## AgCu2Al [P-6m2], on the lattice of AgCu2Sn
r²SCAN+D3(BJ)-ATM results
remark: doubtful
mean Fermi velocity: 9.709 10⁵ m/s

## cubic aluminum phosphide, +1.6% uniaxial deformation along [001]
DFT-PBEsol results
bulk modulus: 85 GPa
experiment: unstrained AlP (F-43m): bulk modulus 95 GPa

## cubic lithium sulfide
DFT-PBE results
volume: 15 Å³/atom
experiment: volume 15.62 Å³/atom (diffraction)

## B2 cesium iodide
PET-OMAD-S (machine-learned potential) results
volume: 46 Å³/atom
experiment: volume 47.62 Å³/atom (diffraction)

## Ba$_{2}$ZnN$_{2}$ [I4/mmm]
DFT-PBE results
mean electron mass: 0.78 m_e

## AlB2-type magnesium diboride [P6/mmm], at 20 GPa
DFT (LDA) results
density of states within about 0.2 eV of the Fermi level: 0.217 states/eV per atom
mean Fermi velocity: 8.760 10⁵ m/s
Drude plasma energy (mean over directions): 7.652 eV
Drude plasma energy (in the basal plane): 7.627 eV
Drude plasma energy (along c): 7.701 eV
resistivity times mean free path, ρλ (mean over directions): 8.051 10⁻¹⁶ Ω m²
experiment: MgB2 (P6/mmm): plasma energy 6.3 eV (roughly, along c, from the spectral weight below 1.7 eV, at room temperature, by ellipsometry and reflectivity, on a single crystal); MgB2 (P6/mmm) at ambient pressure: plasma energy 6.3 eV (in the basal plane, 295 K, ellipsometry and reflectivity)

## AgAl [P-3m1]
PET-OMAD-S (machine-learned potential) results
lowest optical phonon at the zone centre (negative if imaginary): 49.64 cm⁻¹

## HfZrCN [P4/mmm]
DFT-PBEsol results
elastic constant C13: 108.0 GPa
elastic constant C33: 571.1 GPa
elastic constant C44: 172.7 GPa
Drude plasma energy (mean over directions): 6.252 eV
Drude plasma energy (in the basal plane): 6.109 eV
Drude plasma energy (along c): 6.528 eV

## wurtzite gallium nitride
SCAN results
computed band gap: 2.2 eV
experiment: band gap 3.5 eV (wurtzite)

## half-Heusler HfPtGe
GW (G₀W₀@PBEsol) results
computed smallest direct gap: 1.671 eV

## Pt$_{2}$Al$_{3}$ [P-3m1]
DFT-PBE results
density of states within about 0.2 eV of the Fermi level: 0.173 states/eV per atom

## NbRuAl$_{2}$ [I-4m2]
SevenNet-0 (machine-learned potential) results
energy of formation: -0.5 eV/atom